MgNa2S3SeZr in Pm, No. 6 / PBEsol / hole mass (harmonic mean over directions) 0.594 m_e / shear modulus (Hill average) 30.77 GPa / Young's modulus (Hill average) 76.64 GPa / Poisson's ratio (Hill average) 0.245 / longitudinal speed of sound in a polycrystal 5.173 km/s
RbHg2ScTe4 in I222 / HSE06 / calculated smallest direct gap 2.373 eV / hole mass (harmonic mean over directions) 1.359 m_e
Fe4GeP3Sr2 in Amm2, No. 38 / PBEsol / volume 16.1 Å³/atom
AuCaGaZn2 in I4mm, No. 107 / HSE06 (remark: without LO-TO splitting) / highest zone-center phonon 191 cm-1
ScPb2TaO6 in P4/mcc / AM05 (remark: doubtful: it includes the strain energy of another functional's geometry) / energy relative to the I4/m order 23.51 meV/atom
Co4RuSi5 in Cmmm, No. 65 / PET-OMat-S (machine-learned potential) / volume 11.2 Å³/atom
Cu2Rh7Sr3 in R-3m, No. 166, under an applied pressure of 10 GPa / r2SCAN / lattice constant a 5.258 Å / lattice constant c 24.98 Å / density 9.248 g/cm³ / mean distance to the nearest neighbour 2.653 Å / shortest distance from Rh to its first shell of neighbours 2.511 Å / longest distance from Rh to its first shell of neighbours 2.649 Å
CuF6InRb in P-31m, No. 162 / SevenNet-0 (machine-learned potential) / shear modulus (Hill average) 7.19 GPa / Young's modulus (Hill average) 19.51 GPa / highest zone-centre vibration of the computed cell 399.0 cm⁻¹ / energy relative to the P312 order 77.59 meV/atom / Poisson's ratio (Hill average) 0.356 / longitudinal speed of sound in a polycrystal 2.954 km/s
C2H4S2 in Pna21, +2.25% shear strain between [010] and [100] / r2SCAN-L (remark: doubtful: the cell may not be fully relaxed) / electron effective mass 2.72 m_e
Al3FeZr2 in P63/mmc, No. 194 / HSE06 (remark: not the ground state) / density of states within about 0.4 eV of the Fermi level 0.533 states/eV per atom / spin polarisation near the Fermi level -3.36 %
Co4Ta5W in P4/mmm, No. 123 / GAM / volume 14.8 Å³/atom
chalcostibite CuS2Sb in Pnma, No. 62, under an applied pressure of 4.5 GPa / PBEsol / volume 18.8 Å³/atom [measured: CuS2Sb (Pnma) at ambient pressure: volume 20.69 Å³/atom (diffraction)]